{"formula": "cesium gadolinium sulfide (CsGdS2)", "sg": "R-3m, rhombohedral", "case": "neutral gadolinium self-interstitial, 28-atom cell", "xc": "HSE06 hybrid DFT", "computed maximum gap around the Fermi energy [eV]": 2.337, "computed HOMO-LUMO gap [eV]": 0.211, "total spin moment per cell [Bohr magnetons]": 59, "largest atomic spin magnetic moment [Bohr magnetons]": 7.550}
{"formula": "AgCu2PS4", "sg": "Pmn2_1, orthorhombic", "case": "gold-for-silver substitution, 1 in 4", "xc": "HSE06 hybrid DFT", "computed maximum gap around the Fermi energy [eV]": 2.235, "computed HOMO-LUMO gap [eV]": 2.235}
{"formula": "gallium telluride (Ga7Te10)", "sg": "R32, rhombohedral", "xc": "HSE06+SOC", "computed maximum gap around the Fermi energy [eV]": 1.491, "computed HOMO-LUMO gap [eV]": 1.491}
{"formula": "uranium lead oxide (UPbO4)", "sg": "Pbcm, orthorhombic", "xc": "HSE06 hybrid DFT", "computed maximum gap around the Fermi energy [eV]": 3.274, "computed HOMO-LUMO gap [eV]": 3.274}
{"formula": "Ca4Al6O13", "sg": "I-43m", "case": "Se substituting for O (3-fold site), 1 in 26", "xc": "HSE12s", "computed maximum gap around the Fermi energy [eV]": 4.723, "computed HOMO-LUMO gap [eV]": 4.723}
{"formula": "cadmium mercury zinc telluride (CdHgZn2Te4)", "sg": "Amm2, orthorhombic", "xc": "DD-RSH-CAM", "computed maximum gap around the Fermi energy [eV]": 1.417, "computed HOMO-LUMO gap [eV]": 1.417}
{"formula": "GeO8Ti3", "sg": "Cmmm, orthorhombic", "case": "neutral oxygen monovacancy (site 3 of 3), 24-atom cell", "xc": "HSE06 hybrid DFT", "computed maximum gap around the Fermi energy [eV]": 2.490, "computed HOMO-LUMO gap [eV]": 2.490}
{"formula": "Cd2Zn2Se3Te", "sg": "C2", "xc": "DD-r2SCANH", "computed maximum gap around the Fermi energy [eV]": 2.060, "computed HOMO-LUMO gap [eV]": 2.060}
{"formula": "BK3P2", "sg": "C2/c, monoclinic", "case": "neutral argon interstitial defect, 24-atom cell", "xc": "HISS", "computed maximum gap around the Fermi energy [eV]": 2.534, "computed HOMO-LUMO gap [eV]": 2.534}
{"formula": "fergusonite yttrium niobate", "case": "strontium-for-niobium substitution, 1 in 4", "experiment": "undoped YNbO4 (C2/c): band gap = 4.1 eV", "xc": "DD-RSH-CAM", "remark": "doubtful", "computed maximum gap around the Fermi energy [eV]": 1.832}
{"formula": "lithium copper chloride (Li4CuCl5)", "sg": "R3m, rhombohedral", "xc": "HISS", "computed maximum gap around the Fermi energy [eV]": 4.445, "computed HOMO-LUMO gap [eV]": 4.445}
{"formula": "KAs4O6Br", "sg": "P6/mmm", "case": "neutral Br interstitial, 36-atom cell", "xc": "DD-RSH-CAM", "remark": "doubtful", "computed maximum gap around the Fermi energy [eV]": 3.225}
{"formula": "Mg15PTe16", "sg": "R3m, rhombohedral", "xc": "TASK", "computed maximum gap around the Fermi energy [eV]": 1.084, "computed HOMO-LUMO gap [eV]": 1.084}
{"formula": "columbite titania", "case": "rhenium-for-titanium substitution, 1 in 8", "experiment": "TiO2 (Pbcn): band gap = 3.18 eV (powder, nanostructure, valence-loss EELS and UV-VIS diffuse reflectance)", "xc": "DFT-LDA", "remark": "doubtful", "computed maximum gap around the Fermi energy [eV]": 1.589}
{"formula": "H2CdO2", "sg": "Cm", "experiment": "H2CdO2 (P-3m1): band gap = 4.45 eV (nanostructure, 40 nm, optical absorption)", "xc": "PBE0", "computed maximum gap around the Fermi energy [eV]": 4.163, "computed HOMO-LUMO gap [eV]": 4.163}
{"formula": "KHClI", "sg": "Pm", "case": "Ba substituting for K, 1 in 8", "xc": "HSE06 hybrid DFT", "computed maximum gap around the Fermi energy [eV]": 4.476, "computed HOMO-LUMO gap [eV]": 0.127, "total spin moment per cell [Bohr magnetons]": 1, "largest atomic spin magnetic moment [Bohr magnetons]": 0.177}